Calculated properties

TaRuPt$_{4}$ in F$\bar{4}$3m | MS-B86bl | spin polarisation in the vicinity of the Fermi level -0.64 % | max. atomic spin moment m$_{s}$ 1.275 μ_B
Mn2CoS2O4 in Cm | rVV10 (remark: doubtful) | spin polarisation in the vicinity of the Fermi level 82.49 %
HfPtVS$_{6}$ in P312, same cell size and shape as HfZrVS$_{6}$ | r2SCAN+D3(BJ) | spin polarisation in the vicinity of the Fermi level 97.19 % | max. atomic spin moment m$_{s}$ 1.270 μ_B
MnFe$_{3}$Pd$_{3}$Ni in Pmm2, +1.6% isotropic strain within the (001) plane | PBEsol | spin polarisation in the vicinity of the Fermi level -54.59 % | max. atomic spin moment m$_{s}$ 3.451 μ_B | ΔE vs. the undeformed cell 7.481 meV/atom | half-trace of the in-plane stress tensor (compression negative) 5.677 GPa
CsTlRuF$_{6}$ in F$\bar{4}$3m | r2SCAN | spin polarisation in the vicinity of the Fermi level -100 % | max. atomic spin moment m$_{s}$ 1.552 μ_B
MnCoPd$_{2}$Pt$_{8}$ in I4mm | r2SCAN (remark: doubtful) | spin polarisation in the vicinity of the Fermi level 7.47 %
beta-MnNi | HSE06 | spin polarisation in the vicinity of the Fermi level 35.14 %
TiNbO₄ in No. 119, same cell size and shape as HfNbO₄ | r2SCAN | spin polarisation in the vicinity of the Fermi level 77.93 % | max. atomic spin moment m$_{s}$ 0.610 μ_B
Rh$_{4}$NiCu$_{5}$ in P3m1, +0.5% isotropic strain within the (0001) plane | PBEsol | spin polarisation in the vicinity of the Fermi level -13.30 % | max. atomic spin moment m$_{s}$ 0.640 μ_B | ΔE vs. the undeformed cell 0.870 meV/atom | half-trace of the in-plane stress tensor (compression negative) 2.067 GPa
Sn₂Au₂Ce in I4/mmm | r2SCAN | spin polarisation in the vicinity of the Fermi level 73.71 %
Cs$_{2}$VCl$_{5}$Br in I4mm | MS-B86bl | spin polarisation in the vicinity of the Fermi level 100 % | max. atomic spin moment m$_{s}$ 1.102 μ_B
La2Ru3CoZn4 in P-4m2 | HSE12s (remark: doubtful) | spin polarisation in the vicinity of the Fermi level 13.73 %
Y$_{3}$CoZn$_{2}$ in P4/mmm, P = 3 GPa | AM05 | spin polarisation in the vicinity of the Fermi level -11.12 % | max. atomic spin moment m$_{s}$ 0.516 μ_B
PbRhF6 in R-3m, on the lattice of BaRhF6 | AM05 (remark: doubtful: the smearing may have much effect on the result) | spin polarisation in the vicinity of the Fermi level -87.78 % | max. atomic spin moment m$_{s}$ 0.573 μ_B
ErSeI in Pmmn | rVV10 (remark: not the ground state) | spin polarisation in the vicinity of the Fermi level -82.28 % | max. atomic spin moment m$_{s}$ 2.765 μ_B
Hf$_{3}$FeIr$_{2}$ in P4/mmm, +2.4% isotropic strain within the (001) plane | SOGGA | spin polarisation in the vicinity of the Fermi level 20.26 % | max. atomic spin moment m$_{s}$ 0.855 μ_B | ΔE vs. the undeformed cell 14.68 meV/atom | half-trace of the in-plane stress tensor (compression negative) 7.303 GPa
VClBr$_{3}$ in Pmn2$_{1}$, P = 0.5 GPa | r2SCAN+D3(BJ) | spin polarisation in the vicinity of the Fermi level 100 %
PbTi$_{2}$ZrO$_{6}$ in Fm$\bar{3}$m, P = 8 GPa | PBEsol | spin polarisation in the vicinity of the Fermi level 40.18 %
CaCo$_{2}$Ge$_{2}$ in I4/mmm, same cell size and shape as CaCo$_{2}$Sn$_{2}$ | AM05 | spin polarisation in the vicinity of the Fermi level 15.58 % | max. atomic spin moment m$_{s}$ 0.376 μ_B
MnWN$_{2}$ in P6$_{3}$/mmc | MGGAC (remark: doubtful) | spin polarisation in the vicinity of the Fermi level 5.25 %
Sc$_{4}$IrCo in P4/mmm | TPSS | spin polarisation in the vicinity of the Fermi level 11.59 % | max. atomic spin moment m$_{s}$ 0.885 μ_B
CmPt$_{2}$ in Fd$\bar{3}$m, uniaxial ε_[111] = +1%, ε$_{⊥}$ = 0 | PBEsol (remark: doubtful) | spin polarisation in the vicinity of the Fermi level -4.55 %
Pb3FeNb2O9 in P-3m1 | r2SCAN | spin polarisation in the vicinity of the Fermi level -85.60 % | max. atomic spin moment m$_{s}$ 3.771 μ_B
CeAuGe in P6$_{3}$mc, -2.4% isotropic strain within the (11$\bar{2}$0) plane | r2SCAN | spin polarisation in the vicinity of the Fermi level 96.75 % | max. atomic spin moment m$_{s}$ 0.746 μ_B [expt.: unstrained CeAuGe (P63mc): ordered moment 1.1 μB (for Ce, neutron powder diffraction)]